a (10-10)-oriented hcp nickel surface (6.5 Å film) was studied in DFT (PBE), where its mean nearest-neighbour (NN) spacing equals 2.422 Å, its film thickness (nucleus to nucleus) equals 4.754 Å and its shortest interatomic distance d<sub>min</sub> equals 2.408 Å.
A (100) slab of strontium bromide (SrBr<sub>2</sub>) (Pnma) (11.5 Å film) was studied in DFT (PBEsol), where its electron affinity χ equals 2.89 eV.
Co<sub>2</sub>Os (C2/c) was studied in optB88-vdW (remark: doubtful: it includes the strain energy of another functional's geometry), where its enthalpy of mixing ΔH<sub>mix</sub> with respect to pure P63/mmc osmium and P63/mmc cobalt equals 49.08 meV per atom.
Within r2SCAN meta-GGA, HfTi3Si8 (C222) is found to have a density of electronic states g(E) within roughly 0.4 eV on either side of the Fermi level of 0.308 states/eV per atom.
Mn<sub>2</sub>PdNi (P4/mmm) was studied in vdW-DF-C09, where its net spin moment equals 2.16 μ_B/atom.
Within DFT (PBEsol), a (0001)-oriented beta-molybdenum disilicide surface (P6<sub>2</sub>22) (6.6 Å film) is found to have a vacuum work function of 4.24 eV. Measurements on MoSi2 (I4/mmm) find a work function of 4.73 eV.
Within DFT (PBE), Ga substituting for Ge (site 2 of 2) in GeSi2N4 (Pm) (1 in 4) (remark: doubtful: the moment doesn't fit the electron count, so bands are partly filled on this k-mesh) is found to have a total magnetization of the cell of 0.750 μB and a maximum spin magnetic moment on a single atom of 0.138 μB.
Vac<sub>Ru</sub>[0] in ThCr2Si2-type BaRu<sub>2</sub>As<sub>2</sub> (25-atom cell, from the pure elements) was studied in r2SCAN meta-GGA (remark: doubtful: it includes the strain energy of another functional's geometry), where its formation energy E<sub>f</sub> equals 1.17 eV.
a (100)-oriented TiVO<sub>4</sub> surface (I-4m2) (3.7 Å film) was studied in DFT (PBE) (remark: doubtful: it includes the strain energy of another functional's geometry), where its surface energy γ equals 0.45 J m-2.
Within MACE-MPA-0 (machine-learned potential), Ge<sub>2</sub>As<sub>2</sub>O (Cmc2<sub>1</sub>) is found to have a heat of formation of -0.44 eV/atom.
P substituting for O (site 1 of 9) in La5YO9 (Cm) (1 in 18) was studied in HSE06 hybrid DFT, where its calculated largest gap near E<sub>F</sub> equals 2.386 eV, its calculated energy of the lowest unoccupied state relative to the highest occupied state equals 1.308 eV, its total magnetization of the cell equals 1 μB and its maximum spin magnetic moment on a single atom equals 0.480 μB.
Within LAK, a (001) slab of rubidium fluoride (RbF) (Fm-3m) (10.9 Å film) (remark: doubtful: it includes the strain energy of another functional's geometry) is found to have a surface energy γ of 0.21 J m-2.
Within DFT (PBE), a sheet of W3Se4S2 is found to have a valence band maximum below the vacuum level of 5.26 eV.
Within PET-OMAD-S+D3(BJ) (machine-learned potential), ordered In<sub>0.2</sub>Al<sub>0.8</sub>P (R3m) is found to have a Hill shear modulus of 38.75 GPa, a VRH-averaged elastic modulus E of 100.7 GPa, an elastic constant C<sub>11</sub> of 142.6 GPa, an elastic constant C<sub>12</sub> of 57.59 GPa, an elastic constant C<sub>13</sub> of 48.46 GPa and an elastic constant C<sub>33</sub> of 156.3 GPa.
Within revPBE, a (100)-oriented Co<sub>2</sub>ZrSi<sub>2</sub> surface (I4/mmm) (3.7 Å film) (remark: doubtful: it includes the strain energy of another functional's geometry) is found to have a surface energy γ of 2.23 J m-2.
Within DFT (PBE), a (001)-oriented C11b molybdenum digermanide surface (16.4 Å film) is found to have a vacuum work function of 4.52 eV.
Within r2SCAN meta-GGA, a (100)-oriented AlCu surface (C2/m) (3.8 Å film) is found to have a vacuum work function of 4.37 eV.
Within DFT (PBEsol), the (110) surface of zinc-blende AlAs (F-43m) (8.1 Å film) is found to have a calculated minimum direct energy gap of 1.544 eV. Measurements on bulk AlAs (F-43m) find a smallest direct gap of 3.1 eV (300 K, at Gamma).
Within PET-OMat-S (machine-learned potential), a (100)-oriented NaAg<sub>4</sub>Br<sub>5</sub> surface (C2/m) (17.9 Å film) is found to have a surface energy γ of 0.14 J m-2.
a (11-20)-oriented ordered PbS<sub>0.5</sub>Se<sub>0.5</sub> surface (R-3m) (8.5 Å film) was studied in DFT-LDA (remark: doubtful: it includes the strain energy of another functional's geometry), where its surface energy γ equals 0.44 J m-2.
In<sub>Sn</sub> (site 3 of 5) in Sn<sub>5</sub>Si<sub>9</sub> (Cm) (1 in 15) was studied in r2SCAN meta-GGA, where its density of electronic states g(E) within roughly 0.4 eV on either side of the Fermi level equals 0.085 states/eV per atom.
The (11-20) surface of CdZn4S4Se (R3m) (5.8 Å film) was studied in DFT (PBEsol), where its valence band maximum below the vacuum level equals 5.89 eV.
Zn<sub>2</sub>Zr<sub>4</sub>NiPdIn<sub>2</sub> (Amm2) was studied in DFT (PBE), where its volume per atom equals 19.0 Å³ per atom.
ceria (cerium dioxide) (Fm-3m) was studied in DFT (PBE), where its volume per atom equals 13.6 Å³ per atom. In the lab, it shows a volume of 13.20 Å³/atom (diffraction).
Within PET-OMat-S (machine-learned potential), Vac<sub>P</sub>[0] (site 2 of 5) in Ta<sub>2</sub>Nb<sub>4</sub>AsP<sub>5</sub> (Cm) (36-atom cell, from the pure elements) is found to have a formation energy E<sub>f</sub> of 4.13 eV.
Within PET-OMAD-S+D3(BJ) (machine-learned potential), ZrSSe (P3m1) is found to have a volume per atom of 21.5 Å³ per atom.
A sheet of 1T-SnSe2 (P-3m1) (5 layers) was studied in PBE+D3(BJ), where its mean nearest-neighbour (NN) spacing equals 2.731 Å, its vertical height h between the lowest and highest atoms equals 27.26 Å and its average spacing between neighboring layers equals 6.018 Å.
A neutral Sn vacancy (site 2 of 2) in Sn3GeO8 (Cmmm) (24-atom cell, from the pure elements) was studied in DFT (PBEsol) (remark: doubtful: it includes the strain energy of another functional's geometry), where its formation energy E<sub>f</sub> equals 11.92 eV.
The (10-10) surface of wurtzite AlP (P63mc) (16.6 Å film) was studied in PBE+D3(BJ) (remark: doubtful: it includes the strain energy of another functional's geometry), where its surface energy γ equals 1.09 J m-2.
Within PBE+SOC, an atomically thin sheet of NbTaS<sub>2</sub>Se<sub>2</sub> is found to have a vacuum work function of 5.70 eV.
Within DFT (PBEsol), a (11-20)-oriented GaAlO<sub>3</sub> surface (R3c) (4.9 Å film) is found to have a calculated minimum direct energy gap of 2.069 eV. When GaAlO3 (alloy, R-3c) is measured, the band gap is 6.45 eV (film, XPS energy-loss onset).
Si<sub>Sn</sub>[0] in SnSi<sub>3</sub>CGe<sub>3</sub> (Pmm2) (32-atom cell) was studied in r2SCAN meta-GGA, where its density of electronic states g(E) within roughly 0.4 eV on either side of the Fermi level equals 0.108 states/eV per atom.